PBE+U predicts that Mn<sub>2</sub>Cr<sub>2</sub>Ta<sub>2</sub>O<sub>9</sub> (C2/c) has an energy of formation of -2.6 eV per atom.
MACE-MPA-0 (machine-learned potential) predicts that MgZn<sub>2</sub>Te<sub>3</sub> (Imm2) has an energy of formation of -0.6 eV per atom.
r2SCAN predicts that a sheet of YTe2I2 (remark: without LO-TO splitting) has a top optical phonon of 233 cm⁻¹.
r²SCAN+D3(BJ) predicts that AlBNAs (P-6m2) has a volume of 16 Å³ per atom.
PBEsol predicts that La<sub>4</sub>Mn<sub>3</sub>FeSi<sub>4</sub> (Pmm2) has a volume of 20 Å³ per atom.
r2SCAN predicts that BaTi2HfO6 (P4/mmm) (at 16 GPa) has a lattice constant a of 3.830 Å, a lattice constant c of 7.520 Å, a density of 7.640 g/cm³, a mean distance to the nearest neighbour of 2.030 Å, a shortest distance from O to its first shell of neighbours of 1.815 Å and a longest distance from O to its first shell of neighbours of 1.945 Å.
PBEsol predicts that BaSrTi<sub>2</sub>O<sub>6</sub> (P4mm) (+3% biaxial strain in the (001) plane) (remark: doubtful) has a hole mass (harmonic mean over directions) of 1.182 m_e.
PBE gives delta2-MoN a density of states within about 0.2 eV of the Fermi level of 0.463 states/eV per atom and a mean Fermi velocity of 6.995 10⁵ m/s.
PBE gives Mn<sub>2</sub>Co<sub>3</sub>Pd<sub>3</sub> (P-4m2) (on the lattice of Mn2Co3Ni3) a net moment of 1.1 μB per atom.
r²SCAN+D4 predicts that InAl2AsSb2 (Cm) has a volume of 29 Å³ per atom.
PBEsol predicts that In<sub>3</sub>AlGa<sub>2</sub>P<sub>6</sub> (P31m) (remark: doubtful) has a static permittivity of 13.
rev-vdW-DF2 predicts that TiW (P2<sub>1</sub>/m) (+1.5% biaxial strain in the (001) plane) has a density of states within about 0.2 eV of the Fermi level of 1.185 states/eV per atom, a mean Fermi velocity of 3.288 10⁵ m/s, an energy relative to the unstrained cell of 5.465 meV/atom and a mean in-plane stress, positive in tension of 3.586 GPa.
LDA predicts that Mo<sub>2</sub>PS<sub>2</sub> (R-3m) (at 3 GPa) has a density of states within about 0.2 eV of the Fermi level of 0.649 states/eV per atom.
PET-OMat-S (machine-learned potential) gives Hf2Zr3MoN6 (Cm) a shear modulus (Hill average) of 138.3 GPa, a Young's modulus (Hill average) of 350.4 GPa, a Poisson's ratio (Hill average) of 0.266, a longitudinal speed of sound in a polycrystal of 6.698 km/s, a transverse speed of sound in a polycrystal of 3.780 km/s and an elastic Debye temperature of 553.2 K.
r2SCAN predicts that Ge<sub>3</sub>SiO<sub>8</sub> (R-3) has a volume of 8 Å³ per atom.
PBE+U gives Cs<sub>3</sub>Cd<sub>2</sub>CoF<sub>9</sub> (Amm2) a largest spin moment on one atom of 2.800 μB.
PET-OMat-S (machine-learned potential) gives pentlandite Co<sub>9</sub>S<sub>8</sub> (-3% uniaxial strain along [001]) a volume of 14 Å³ per atom. Measurements on unstrained Co9S8 (Fm-3m) find a volume of 14.39 Å³/atom (diffraction).
PBEsol predicts that Mg2CdHgTe4 (Cm) (-0.75% biaxial strain in the (001) plane) has a lattice constant a of 15.08 Å, a lattice constant b of 4.561 Å, a lattice constant c of 7.958 Å, a density of 5.367 g/cm³, a mean distance to the nearest neighbour of 2.787 Å and a shortest distance from Te to its first shell of neighbours of 2.773 Å.
LDA predicts that AlSn (P-6m2) (-4.5% uniaxial strain along [0001]) has a volume of 23 Å³ per atom.
r2SCAN predicts that Pb4C3Ge (Amm2) has a density of 8.871 g/cm³, a mean distance to the nearest neighbour of 2.367 Å, a lattice constant a of 3.873 Å, a lattice constant b of 7.984 Å, a lattice constant c of 11.35 Å and a mean distance from the Pb site to its first shell of neighbours of 2.372 Å.
revPBE predicts that fcc In has a theoretical band gap of 0.0 eV. Measurements on In (I4/mmm) find a band gap of 0 eV (a metal, no gap).
r2SCAN gives InGaAl2O6 (R3) a theoretical band gap of 3.6 eV.
PET-OMAD-S (machine-learned potential) predicts that In<sub>3</sub>AlAs<sub>4</sub> (Cm) (-1.5% biaxial strain in the (001) plane) has an energy relative to the unstrained cell of 3.366 meV/atom and a mean in-plane stress, positive in tension of -1.364 GPa.
PBE gives AgCu<sub>2</sub>Sn (F-43m) an energy of formation of 0.1 eV per atom.